We ran SG4 on Pt3Cd in Pm-3m (remark: doubtful: differences from other cells or methods may come from unequal k-meshes, smearings or other settings; without LO-TO splitting) and found that its ω<sub>max</sub>(Γ) is 198 cm-1.

When In<sub>2</sub>AuTi in P4/mmm is calculated with HSE12s+SOC, the average volume per atom is 19 Å^3/atom.

When Ga<sub>2</sub>NSb in Pmc2<sub>1</sub> (at 8 GPa) is calculated with r2SCAN (remark: without LO-TO splitting), the ω<sub>max</sub>(Γ) is 619 cm-1.

When chalcopyrite GaCuTe<sub>2</sub> (+1% uniaxial strain along [100]) is calculated with HSE06, the c-axis lattice parameter is 11.99 angstrom, the density ρ is 5.815 g/cm³, the nearest-neighbor distance averaged over all atoms is 2.610 angstrom, the minimum first-shell distance around Te is 2.599 angstrom, the longest Te–neighbour distance in the first coordination sphere is 2.645 angstrom and the mean transverse strain ε<sub>trans</sub> is -0.335 %. In experiments on unstrained GaCuTe2 (chalcopyrite, I-42d), a = 6.013, c = 11.92 Å and the density is 5.99 g/cm³.

When Cu<sub>2</sub>PtNiSr<sub>4</sub>P<sub>4</sub> in Imm2 is calculated with HSE06, the average volume per atom is 21 Å^3/atom.

When SnAu<sub>2</sub>Mg in Pm is calculated with PBEsol, the computed VBM–CBM gap is 0.0 eV.

When Hf3Si2 in P4/mbm (-3% biaxial strain in the (110) plane, other dimensions held) is calculated with AM05, the computed VBM–CBM gap is 0.0 eV.

When NaCsAsH in P3m1 is calculated with r2SCAN, the computed direct gap E<sub>g</sub>,dir is 1.415 eV.

When LaCo2GeSi in I4mm is calculated with HSE12s, the electronic DOS in a window of about ±0.2 eV centered on the Fermi energy is 0.271 states/eV per atom.

When CdK<sub>2</sub>SiTe<sub>4</sub> in I-42m (+3.6% shear strain between [110] and [001]) is calculated with WC, the total energy per atom referenced to zero strain is 1.049 meV per atom and the shear stress is 0.299 GPa.

We ran r2SCAN+D3(BJ) on 3R-TaS2 in R3m (-1% biaxial strain in the (0001) plane) and found that its a-axis lattice constant is 3.286 angstrom, its c-axis lattice parameter is 18.36 angstrom, its density ρ is 7.112 g/cm³, its nearest-neighbor distance averaged over all atoms is 2.457 angstrom, its minimum first-shell distance around S is 2.456 angstrom and its longest S–neighbour distance in the first coordination sphere is 2.458 angstrom. Measurements on unstrained TaS2 (3R, R3m) find a = 3.32, c = 17.9 Å. Measurements on unstrained TaS2 (phase not stated) find a density of 6.86 g/cm³.

When tetragonal WPbO<sub>4</sub> is calculated with r2SCAN, the average volume per atom is 15 Å^3/atom. Experimentally, it has a volume of 15.28 Å³/atom (diffraction).

When ZrIrNiSi2 in I-4m2 is calculated with MS-PBEl, the electronic DOS in a window of about ±0.2 eV centered on the Fermi energy is 0.518 states/eV per atom.

We ran PET-MAD-S 1.6 (machine-learned potential) on Hf<sub>5</sub>C<sub>2</sub>Ge<sub>2</sub>Sn in R3m (remark: without LO-TO splitting) and found that its ω<sub>max</sub>(Γ) is 697 cm-1.

When BiHgMgLi in F-43m is calculated with PBEsol, the frequency of the lowest Γ-point optical mode (negative values denote imaginary frequencies) is 59.20 cm-1.

When Ru<sub>2</sub>WNbTa<sub>2</sub> in Cmmm (+1.5% uniaxial strain along [001]) is calculated with PBEsol, the electronic DOS in a window of about ±0.2 eV centered on the Fermi energy is 0.674 states/eV per atom, the total energy per atom referenced to zero strain is 2.406 meV per atom and the σ (uniaxial, tension positive) is 3.313 GPa.

We ran PBEsol on Al<sub>4</sub>Fe<sub>5</sub>Si in P4/mmm (+1.5% biaxial strain in the (110) plane) and found that its electronic DOS in a window of about ±0.2 eV centered on the Fermi energy is 1.042 states/eV per atom, its spin polarization P close to the Fermi level is -59.87 %, its maximum site-projected spin moment is 0.784 μB, its total energy per atom referenced to zero strain is 6.446 meV per atom and its mean in-plane stress (negative in compression) is 5.835 GPa.

When SnZnCdO<sub>4</sub> in Imma is calculated with PBEsol, the enthalpy of formation is -1.4 eV/atom.

We ran r2SCAN on SnPb<sub>4</sub>S<sub>3</sub>Te<sub>2</sub> in Imm2 (remark: doubtful: the cells may differ in a second way, such as a distortion that only some of them made, so their differences needn't come from the stated change) and found that its average volume per atom is 30 Å^3/atom.

We ran PBEsol on Nb<sub>4</sub>N<sub>2</sub>SnS in P-6m2 (on the lattice of Nb4B2SnS) and found that its electronic DOS in a window of about ±0.2 eV centered on the Fermi energy is 0.761 states/eV per atom.

We ran rigid-ion Morse (force field) on Ti<sub>3</sub>GeO<sub>8</sub> in Pmmm and found that its average volume per atom is 10 Å^3/atom.

We ran r2SCAN on ZnBa<sub>2</sub>O<sub>2</sub>BrCl in Cm and found that its maximum zone-centre phonon frequency ω<sub>max</sub> of the modelled cell is 701.6 cm-1 and its enthalpy of mixing ΔH<sub>mix</sub> from the C2/m end members Ba<sub>2</sub>ZnO<sub>2</sub>Cl<sub>2</sub> and Ba<sub>2</sub>ZnO<sub>2</sub>Br<sub>2</sub> is 4.036 meV per atom.

When BeZn3SeTe3 in R3m is calculated with HSE06, the computed direct gap E<sub>g</sub>,dir is 2.046 eV.

We ran r2SCAN-L on Al<sub>9</sub>HfTa<sub>2</sub> in Fmmm and found that its electronic DOS in a window of about ±0.4 eV centered on the Fermi energy is 0.236 states/eV per atom.